Computed values

Q: What does DFT (PBE) give for FeLa4Sb2Se10 [Pbcm]?
A: The ΔHf is -1.27 eV/atom.

Q: What does rVV10 give for Sn2ZnNa2S6 [Fdd2]?
A: The ΔHf is -0.74 eV/atom.

Experiment gives NiSO4 (Cmcm) a formation enthalpy of -213 kcal/mol, or -1.539 eV/atom (298 K, dissociation pressure).
Q: What does DFT (PBEsol) give for NiSO4 (nickel(II) sulfate) [Cmcm]?
A: The ΔHf is -1.19 eV/atom.

Experimentally, RbC8 (Fddd) has a formation enthalpy of -11.6 kcal/mol (298 K).
Q: What does BEEF-vdW give for stage-1 rubidium graphite?
A: The ΔHf is -0.03 eV/atom.

In the lab, ZrSiO4 (I41/amd) shows a formation enthalpy of -2033.4 kJ/mol (zircon, 298 K).
Q: What does DFT (PBE) give for zircon-type ZrSiO4?
A: The ΔHf is -3.12 eV/atom.

Task: estimate the HSEsol result for 1T-zirconium diselenide.
Answer: ΔHf -1.56 eV/atom

Q: What does r2SCAN meta-GGA give for P2Se5 (phosphorus pentaselenide) [P21/c]?
A: The ΔHf is -0.04 eV/atom.

Measurements on Rh3Th (Pm-3m) find a formation enthalpy of -241 kJ/mol (high-temperature direct synthesis calorimetry).
Q: What does BEEF-vdW, with its ensemble's spread give for L12 Rh3Th?
A: The ΔHf is -0.74 eV/atom.